When InGa3Al2P6 (C222) is calculated with r2SCAN, the V/N is 21.2 Å³/atom. We ran TPSS on Ti<sub>3</sub>Mo<sub>2</sub>Cu intermetallic (P4/mmm) and found that its V/N is 15.2 Å³/atom. We ran r2SCAN+rVV10 on Mg<sub>2</sub>MnHf<sub>3</sub>Ir<sub>6</sub> intermetallic (Immm) and found that its V/N is 15.8 Å³/atom. We ran PET-OMat-S (machine-learned potential) on Sn<sub>3</sub>SeS (Cmcm) and found that its V/N is 27.1 Å³/atom. We ran PBEsol on the vanadium molybdenum silicide V<sub>2</sub>MoSi (P4<sub>2</sub>/mmc) and found that its V/N is 13.2 Å³/atom. We ran HISS on MgYAu2 (Fm-3m) and found that its V/N is 20.7 Å³/atom. When rock-salt YN (Fm-3m) is calculated with HSE12, the V/N is 14.5 Å³/atom. Experimentally, it has a volume of 14.65 Å³/atom (diffraction). We ran HSE03 on L12 TiRh<sub>3</sub> (-3% uniaxial strain along [111]) and found that its V/N is 13.6 Å³/atom. Experiment gives unstrained TiRh3 (Pm-3m) a volume of 13.96 Å³/atom (diffraction). When the cesium magnesium iodide CsMgI<sub>3</sub> (P6<sub>3</sub>/mmc) is calculated with PBEsol, the V/N is 39.8 Å³/atom. We ran HISS on Ga3AlSbN3 (Pm) and found that its V/N is 15.4 Å³/atom. We ran PBEsol on ordered ZnSn<sub>0.5</sub>Ge<sub>0.5</sub>N<sub>2</sub> (I-4) (+1% uniaxial strain along [001]) and found that its V/N is 12.3 Å³/atom. We ran PBEsol on Na2TlPO4 (I-42m) and found that its V/N is 14.4 Å³/atom. When Sn<sub>3</sub>GeRuP<sub>4</sub> (P1) is calculated with PBEsol, the V/N is 20.7 Å³/atom. When ordered Rb<sub>0.5</sub>K<sub>0.5</sub>NaSe<sub>0.25</sub>S<sub>0.75</sub> (I4mm) is calculated with SevenNet-0 (machine-learned potential), the V/N is 28.7 Å³/atom. We ran WC on Na3InP2 (Ibam) and found that its V/N is 24.6 Å³/atom. As measured, Na3InP2 (P21/c) has a volume of 22.15 Å³/atom (diffraction). When Ta3Ir5 (Amm2) (at 3 GPa) is calculated with PET-MAD-S 1.6 (machine-learned potential), the V/N is 15.3 Å³/atom. We ran SevenNet-l3i5 (machine-learned potential) on A15 Fe and found that its V/N is 11.5 Å³/atom. In experiments on Fe (Im-3m), the volume is 11.78 Å³/atom (298 K, diffraction). When MoW3O12 (Pm) is calculated with r2SCAN, the V/N is 14.0 Å³/atom. When SrRuTeO<sub>6</sub> (P312) (at 20 GPa) is calculated with r2SCAN+D3(BJ), the V/N is 12.0 Å³/atom. We ran r2SCAN on Ta<sub>2</sub>SiP (P4mm) and found that its V/N is 15.5 Å³/atom. We ran PET-MAD-S 1.6+D3(BJ) (machine-learned potential) on ordered Mg<sub>0.25</sub>Cd<sub>0.5</sub>Zn<sub>0.25</sub>Se (Pmm2) and found that its V/N is 26.1 Å³/atom. When Nb<sub>5</sub>Mo intermetallic (Cmmm) is calculated with PET-OMat-S (machine-learned potential), the V/N is 17.8 Å³/atom. When WP2 (C2/m) (-3% uniaxial strain along [100]) is calculated with HSEsol, the V/N is 14.0 Å³/atom. When unstrained WP2 (C2/m) is measured, the volume is 14.60 Å³/atom (diffraction). We ran r2SCAN0 on BaAg2SiTe3Se (Cm) and found that its V/N is 30.8 Å³/atom. We ran r2SCAN on the calcium cadmium copper oxide CaCdCu<sub>4</sub>O<sub>6</sub> (Pmm2) (+1.5% biaxial strain in the (100) plane) and found that its V/N is 12.2 Å³/atom. We ran PBEsol on spinel CdAl<sub>2</sub>O<sub>4</sub> and found that its V/N is 10.5 Å³/atom. We ran r2SCAN+D3(BJ)-ATM on Na<sub>3</sub>WO<sub>3</sub>F<sub>3</sub> (R3) (+2.4% uniaxial strain along [0001]) and found that its V/N is 13.2 Å³/atom. We ran HSE06 on BC8 Si (+1% biaxial strain in the (111) plane) and found that its V/N is 18.4 Å³/atom. In the lab, unstrained Si (Ia-3) shows a volume of 18.26 Å³/atom (diffraction). When Pd3FeAg2 (P4/mmm) is calculated with BLYP, the V/N is 16.8 Å³/atom. We ran r2SCAN on ZrGa2Si (P4/mmm) (remark: doubtful: it relaxed to a cell whose proportions differ from the given one's by over 8%) and found that its V/N is 16.8 Å³/atom. We ran r2SCAN+rVV10+SOC on hexagonal WSi<sub>2</sub> (P6<sub>2</sub>22) (+0.5% uniaxial strain along [1-100]) and found that its V/N is 13.3 Å³/atom. In the lab, unstrained WSi2 (I4/mmm) shows a volume of 13.48 Å³/atom (diffraction). When vacancy-ordered double perovskite Rb<sub>2</sub>PtBr<sub>6</sub> is calculated with PBEsol, the V/N is 31.0 Å³/atom.